{"formula": "GaAlAs₂", "sg": "P4̄m2", "xc": "r2SCAN meta-GGA", "volume [A^3/atom]": 23}
{"formula": "Al₂O₃", "sg": "R3m", "case": "under uniaxial strain of +1.2% in the [0001] direction", "xc": "DFT (PBEsol)", "volume [A^3/atom]": 9, "lab value": "unstrained Al2O3 (R-3c): volume = 8.50 Å³/atom (diffraction)"}
{"formula": "Ti₄MoCN₄", "sg": "Imm2", "xc": "SevenNet-0 (machine-learned potential)", "volume [A^3/atom]": 10}
{"formula": "InBSb₂", "sg": "R3m", "xc": "DFT (PBEsol)", "volume [A^3/atom]": 26}
{"formula": "CuAu-ordered InGaSb₂", "xc": "PBE+D3", "volume [A^3/atom]": 32}
{"formula": "LiScCoH₅", "sg": "P4/nmm", "case": "+1.5% biaxial strain parallel to (001)", "xc": "DFT (PBE)", "volume [A^3/atom]": 9}
{"formula": "Li₂TaNbO₆", "sg": "R3̄", "xc": "DFT (PBE)", "volume [A^3/atom]": 11}
{"formula": "Ge₂ZrSnO₆", "sg": "R3m", "case": "-1% biaxial strain parallel to (101̄0)", "xc": "DFT-LDA", "volume [A^3/atom]": 14}